Formula	Space group	System	Method	Remark	Result	experiment
AgCu4Al2	I4/mmm	(100) surface, 7.5 Å film	PBEsol	-	vacuum work function 4.19 eV	-
rhombohedral Th-Pt compound Th3Pt4	R-3	platinum-site iridium (site 3 of 3), 12.5% Ir	r²SCAN	-	electronic density of states near the Fermi level (within about 0.4 eV) 0.613 states/eV per atom	-
monoclinic Sn2GeSi(010)	Pm	6.4 Å film, hydrogen-capped	LDA	-	calculated minimum direct energy gap 1.945 eV	-
orthorhombic Hf3Zr3CN5	Pmm2	neutral vacant nitrogen site (site 5 of 5), 24-atom cell	AM05	-	electronic density of states near the Fermi level (within about 0.4 eV) 0.291 states/eV per atom	-
rhombohedral RbCrC2O6	R-3	-	HSE06	-	calculated largest spacing between adjacent energy levels near the Fermi level 4.662 eV; calculated highest occupied to lowest unoccupied eigenvalue gap 4.662 eV; maximum site-projected spin moment 2.625 Bohr magnetons	-
monoclinic potassium dichromate	C2/c	neutral vacant chromium site, 44-atom cell, from the pure elements	r2SCAN+rVV10	doubtful: it includes the strain energy of another functional's geometry	E_form 14.12 eV	-
SiP	R3m	sheet, 2 layers	HLE17	-	electron effective mass 0.30 mₑ	-
monoclinic AgInSTe(010)	Cc	8.6 Å film	PBEsol	-	E_surf 0.34 J/m^2	-
rhombohedral gallium aluminum nitride (GaAl3N4)	R3m	-	r2SCANh	-	calculated largest spacing between adjacent energy levels near the Fermi level 4.173 eV; calculated highest occupied to lowest unoccupied eigenvalue gap 4.173 eV	Al0.75Ga0.25N (alloy, wurtzite, P63mc): band gap = 5.25 eV (film, 300 K, deep-UV photoluminescence)
trigonal Fe-Co compound FeCo3	P-3m1	-	HSE06	-	electronic density of states near the Fermi level (within about 0.2 eV) 0.299 states/eV per atom; spin polarization around the Fermi energy -36.70 %; maximum site-projected spin moment 2.955 Bohr magnetons	-
GaSnBi	I4mm	(110) surface, 12.2 Å film	PBEsol+D3(BJ)	-	vacuum work function 4.08 eV	-
Mg14AgIn	P4/mmm	neutral Mg vacancy (site 4 of 5), 32-atom cell, from the pure elements	HSE06	doubtful: it includes the strain energy of another functional's geometry	E_form 0.94 eV	-
rhombohedral calcium tantalum arsenide (CaTaAs2)	R-3m	calcium-site lanthanum, 1 in 7	HSE06	-	ΔE_sub -0.67 eV	-
VPd	-	(001) film, about 12 Å thick, with Ag for the outermost Pd	HSE03	-	vacuum work function 4.15 eV	-
tetragonal Sr-La compound SrLa2(110)	I4/mmm	13.2 Å film	HSE06	doubtful	electronic density of states near the Fermi level (within about 0.2 eV) 1.141 states/eV per atom	-
orthorhombic Ca3CdO2S2	Pmm2	-	PBEsol	-	formation energy -2.13 eV/atom	-